Computed values

When unstrained GaSe (P63/mmc) is measured, the band gap is 2.0 eV. At the r²SCAN0 level, beta-gallium(II) selenide [P6$_3$/mmc] (biaxial ε$_∥$ = -2.25%, (0001) plane) shows a theoretical VBM–CBM gap of 2.90 eV.

In the lab, LiF (Fm-3m) shows a band gap of 13.6 eV (direct, at zone centre). At the GW (G₀W₀@LDA) level, griceite (lithium fluoride) shows a theoretical VBM–CBM gap of 13.57 eV.

According to r2SCAN, a sheet of SnSSe has a theoretical VBM–CBM gap of 1.22 eV.

Experiment gives TiO2 (phase not stated) a band gap of 3.03 eV (0 K, direct). At the PBE level, fluorite titania [Fm$\bar{3}$m] shows a theoretical VBM–CBM gap of 1.10 eV.

At the HSE06@PBE level, Mg$_3$Al$_2$N$_4$ [C2/c] (-2.25% (010) biaxial strain, out-of-plane dimension fixed) shows a theoretical VBM–CBM gap of 4.37 eV.

According to WC, Zr2N2O [C2/m] has a theoretical VBM–CBM gap of 1.72 eV.

In experiments on unstrained YMnO3 (hexagonal, P63cm), the optical gap is 1.28 eV (single crystal, 298 K, absorption edge). At the PBEsol level, YMnO3 [P63/mmc] (on the lattice of ScMnO3) shows a theoretical VBM–CBM gap of 0.00 eV.

According to HSE06, Cd$_3$HgSe$_4$ [R$\bar{3}$m] has a theoretical VBM–CBM gap of 0.00 eV.